First-principles data

| Formula | Space group | Case | Functional | V/N [Å3/atom] | measured |
|---|---|---|---|---|---|
| 2H-CuAlO2 | P63/mmc | - | r²SCAN+D3(BJ)-ATM | 9.8 | volume = 9.99 Å³/atom (diffraction) |
| SnCs2S2O8 | No. 166 | - | PBEsol | 16.4 | - |
| ZrGe2CuN | No. 123 | - | r2SCAN | 15.6 | - |
| V2TiCN2 | No. 164 | - | HSE06 | 8.8 | - |
| Pd2RbCs3Se4 | No. 5 | - | PET-OMAD-S+D3(BJ) (machine-learned potential) | 28.7 | - |
| Y2MgSiN4 | No. 121 | - | LDA | 13.9 | - |
| Tl2Fr2IBr3 | No. 6 | - | PBEsol | 43.5 | - |
| CuPdSrGe2 | No. 119 | - | PET-OMAD-S (machine-learned potential) | 18.7 | - |
| Ca2LaTaO6 | R-3 | - | B3LYP | 14.8 | - |
| CdI2-type SiS2 | P-3m1 | at 3 GPa | r²SCAN+D4 | 17.0 | SiS2 (I-42d) at ambient pressure: volume = 21.34 Å³/atom (diffraction) |
| Cu2TeI6 | No. 148 | - | HSE06+D3 | 36.8 | - |
| Pb2SnCGe2 | No. 119 | - | PBEsol | 26.0 | - |
| Al4CuRh | No. 156 | - | MS-B86bl | 14.9 | - |
| hexagonal C40 titanium disilicide | - | - | PET-MAD-S 1.6 (machine-learned potential) | 13.9 | TiSi2 (Fddd): volume = 14.14 Å³/atom (diffraction) |
| Cs2CaCl2I2 | I4/mmm | +1.5% uniaxial strain along [100] | r2SCAN | 41.5 | - |
| Al2NP | No. 26 | under 8 GPa pressure | r2SCAN | 13.9 | - |
| Al5As2Sb3 | No. 160 | - | PET-OMAD-S (machine-learned potential) | 26.6 | - |
| AgCu2Nb | No. 123 | - | HSE06 | 15.0 | - |
| CuTi3 | No. 139 | - | PET-MAD-S 1.6 (machine-learned potential) | 15.6 | CuTi3 (P4/mmm): volume = 15.53 Å³/atom (diffraction) |
| MgSiPSb | No. 9 | - | r2SCAN | 25.1 | - |
| CoNiB2 | Amm2 | - | HSE12s | 7.6 | - |
| Ti2Ta2CN | No. 164 | - | HSE06 | 13.0 | - |
| HfZr2SiO8 | I-42m | at 20 GPa | PBEsol | 9.8 | - |
| Ga7P6As | No. 160 | - | GFN1-xTB (tight binding) | 22.7 | - |
| Cs2SeF2Cl4 | No. 139 | - | LDA | 25.2 | - |
| CaAl2As2 | R-3m | - | PBEsol | 23.0 | - |
| Fe2Rh | Fd-3m | - | SevenNet-l3i5 (machine-learned potential) | 12.3 | - |
| BeHg2ZnTe4 | R3m | - | PBEsol | 29.6 | - |
| In3CdRh2 | No. 69 | - | r2SCAN | 21.0 | - |
| 3R-zirconium dichloride | - | - | r²SCAN+D3(BJ) | 21.4 | volume = 21.33 Å³/atom (diffraction) |
| Ga3AlIn2Sb6 | No. 1 | - | MACE-MPA-0 (machine-learned potential) | 31.8 | - |
| MgRaPH | No. 156 | (0001) biaxial strain, ε = +0.5% | r²SCAN+D3(BJ) | 22.6 | - |